DFT results

crystal	space group	case	measured	functional	remark	result
ZrAsBr	P3m1	two-dimensional (2D) nanosheet, 1 layer	-	DFT (PBEsol)	doubtful: it includes the strain energy of another functional's geometry	energy of formation -0.98 eV/atom
CoNi3GeSi3	Pm	-	-	DFT (PBE)	doubtful: it includes the strain energy of another functional's geometry	energy of formation -0.44 eV/atom
α-GeSe	Pnma	sheet, 2 layers	GeSe (Pnma): electron affinity = 4.27 eV (ionisation energy less the band gap)	r2SCAN meta-GGA	-	electron affinity 3.48 eV
Sr4Sn2BiSbP4	Fmm2	-	-	DFT (PBE)	-	lattice constant a 8.856 Å; lattice constant b 8.868 Å; lattice constant c 18.07 Å
Zn6S5Se	P3m1	-	-	PBE+D3(BJ)	-	calculated widest gap near the Fermi level 1.677 eV; calculated gap between filled and empty levels 1.677 eV
montroydite (mercuric oxide)	Pnma	O-site N, 1 in 16	-	PBE+D3	doubtful: it includes the strain energy of another functional's geometry	substitution energy 3.31 eV
GeC (germanium carbide)	-	two-dimensional (2D) nanosheet	-	GFN1-xTB (tight binding)	-	mean in-plane Young's modulus of the sheet 116.4 N/m
BiF3 (bismuth trifluoride)	Pnma	(010) face, 3.6 Å film	-	PBE+D3	-	ionization energy 8.49 eV